Simulation summary

SevenNet-l3i5 (machine-learned potential) gives AgIn (space group P4/mmm) (+2% biaxial strain in the (110) plane) (remark: doubtful: it relaxed to a cell whose proportions differ from the given one's by over 8%) a strain-induced change in total energy of 1.841 meV atom⁻¹ and a mean in-plane normal stress in the tension-positive convention of 0.696 GPa.
GGA-PBEsol predicts that TiAl (space group P-6m2) (at 8 GPa) has a cell parameter a of 2.777 angstrom, a length of lattice vector c of 4.546 angstrom, a crystallographic density Dx of 4.094 g/cm³, an average nearest-neighbor distance ⟨dNN⟩ of 2.777 angstrom, a min. Ti–1NN distance of 2.777 angstrom and a longest Ti–X distance (X = first-shell neighbor) of 2.782 angstrom. Measurements on TiAl (P4/mmm) at ambient pressure find a density of 3.8 g/cm³ (given as specific gravity).
HSE06@PBE gives cubic ordered CsTa₀.₅Nb₀.₅O₃ (space group Fm3̄m) (at 2.5 GPa) a calculated band gap of 3.27 eV.
GGA-PBEsol predicts that rhombohedral ScBi₂GaO₆ (space group R3̄) has a static dielectric constant κ of 55.7.
TPSS predicts that tetragonal Sr₂MgWO₆ (strontium magnesium tungstate) (space group I4/m) (remark: doubtful: it includes the strain energy of another functional's geometry) has an E_form of -2.79 eV/atom.
r²SCAN predicts that trigonal ordered PbGe₂.₅Si₂.₅ (space group P3m1) (+1.6% biaxial strain in the (0001) plane) has a DOS within ~0.4 eV of EF of 0.072 states/eV per atom, a strain-induced change in total energy of 5.540 meV atom⁻¹ and a mean in-plane normal stress in the tension-positive convention of 2.298 GPa.
GGA-PBEsol predicts that monoclinic ordered CdS₀.₂₅Se₀.₂₅Te₀.₅ (space group Pm) has a min. Cd–1NN distance of 2.525 angstrom and a longest Cd–X distance (X = first-shell neighbor) of 2.817 angstrom.
GGA-PBEsol predicts that cubic CdNi₂O₄ (space group Fd3̄m) has a crystallographic density Dx of 6.468 g/cm³, an average nearest-neighbor distance ⟨dNN⟩ of 1.977 angstrom, a cell parameter a of 8.450 angstrom and an average distance from the Cd site to its 4 nearest neighbors of 2.139 angstrom.
PET-OMAD-S (machine-learned potential) gives monoclinic Ge₄ScBi₃Te₁₀ (space group Pm) (-0.75% biaxial strain in the (001) plane) a strain-induced change in total energy of 0.984 meV atom⁻¹ and a mean in-plane normal stress in the tension-positive convention of -0.709 GPa.
GGA-PBEsol gives orthorhombic TiGeSi₂O₈ (space group Imm2) (on the lattice of SnGeSi2O8) a harmonic average of the effective mass of holes over crystal directions of 1.493 mₑ.
rVV10 predicts that monoclinic VSnSe₄ (space group P2/m) (-4.5% uniaxial strain along [010], other dimensions held) has a net magnetization of 0.00 μB/atom.
GGA-PBE gives monoclinic Mg₅ZnO₆ (space group C2/m) (-1% biaxial strain in the (001) plane) a conduction-band effective mass of 0.33 mₑ.
SevenNet-l3i5 (machine-learned potential) predicts that trigonal ordered Ta₀.₅Nb₀.₅C (space group P3̄m1) has an isotropic shear modulus μ (Hill approximation) of 131.6 GPa, a Hill-averaged Young's modulus of 339.4 GPa, a C11 of 437.4 GPa, a C12 of 144.8 GPa, a C13 of 173.7 GPa and a C33 of 588.4 GPa.
GGA-PBEsol predicts that cubic BaZrO3 (space group Pm-3m) (on the lattice of PbZrO3) has a static dielectric constant κ of 60.6. Experimentally, unstrained BaZrO3 (Pm-3m) has a static permittivity of 43 (ceramic, at 1 MHz).
SevenNet-0 (machine-learned potential) predicts that Co3Cu3Sn2 (space group Pmm2) (-1.2% uniaxial strain along [100]) has a strain-induced change in total energy of 0.590 meV atom⁻¹ and an axial stress under uniaxial loading (tensile positive) of -1.196 GPa.
RPBE predicts that double perovskite Ba₂CoMoO₆ has a calculated band gap of 0.00 eV.
LAK gives rhombohedral Y₂Sc₄AlN₇ (space group R3m) a conduction-band effective mass of 0.30 mₑ.
DFT-LDA gives cubic BiTe (bismuth monotelluride) (space group Fm3̄m) (+1.5% biaxial strain in the (110) plane) a volume of 32.9 Å³ per atom. Measurements on unstrained BiTe (Fm-3m) find a volume of 33.85 Å³/atom (diffraction).
DFT-LDA gives CsCl-type CdAu a DOS within ~0.2 eV of EF of 0.248 states/eV per atom and an average Fermi velocity of 15.33 10⁵ m/s.
DFT-LDA gives Ga2TeSe (space group P-6m2) (at 4 GPa) a volume of 23.9 Å³ per atom.
GGA-PBEsol predicts that wurtzite gallium mononitride has a conduction-band effective mass of 0.15 mₑ. As measured, it has an electron mass of 0.2 m_e (wurtzite).
GW (G₀W₀@PBE) predicts that rhombohedral LiSbTi₂S₆ (space group R3) (remark: doubtful: the k-points may have missed a band edge, or a crossing of bands) has a calculated band gap of 1.24 eV.
GGA-PBE predicts that orthorhombic ordered Hf₀.₂₅Zr₀.₇₅O₂ (space group Amm2) (-1% biaxial strain in the (001) plane) has a longest Zr–X distance (X = first-shell neighbor) of 2.067 angstrom and a strain along the (001) plane normal of 0.458 %.
r2SCAN+D3(BJ)-ATM gives monoclinic ordered Sc₀.₅Al₀.₂₅Ga₀.₂₅N (space group Cm) a volume of 10.1 Å³ per atom.
GGA-PBE predicts that monoclinic Sc₂GaAl₃N₆ (space group Cm) has a relative energy vs. the C2/m ordering with 57% heteroatomic pairs of -24.88 meV atom⁻¹.
GGA-PBEsol gives rhombohedral Hf₂Mo₃C₅ (space group R3̄m) a DOS within ~0.2 eV of EF of 0.428 states/eV per atom.
SevenNet-l3i5 (machine-learned potential) gives orthorhombic ordered Sn₀.₂₅Si₀.₇₅C (space group Amm2) (-0.8% uniaxial strain along [100]) (remark: without LO-TO splitting) a highest optical phonon frequency at Γ of 808 cm⁻¹.
PET-MAD-S 1.6 (machine-learned potential) predicts that normal spinel magnesium thioindate has an E_form of -1.07 eV/atom.
DFT-LDA gives hexagonal KCdCO₃F (space group P6̄m2) a volume of 13.3 Å³ per atom. Measurements on KCdCO3F (P-6m2) find a volume of 14.44 Å³/atom (293 K, diffraction).
GGA-PBEsol predicts that Sc2TaVO8 (space group I-4) has a volume of 10.5 Å³ per atom.
GGA-PBEsol gives rhombohedral barium metatitanate (space group R3m) (-1.5% biaxial strain in the (0001) plane) (remark: doubtful: the result may have an error that comes from the set-up or the analysis) a harmonic average of the effective mass of holes over crystal directions of 1.116 mₑ.
rigid-ion Morse (force field) predicts that rhombohedral ordered Mg₀.₈Zn₀.₂O (space group R3̄m) has a C44 of 99.94 GPa, a Poisson's ratio (Voigt–Reuss–Hill average) of 0.251, a polycrystalline longitudinal sound velocity of 8.516 km/s, a polycrystalline transverse sound velocity of 4.911 km/s and a ΘD (elastic) of 768.4 K.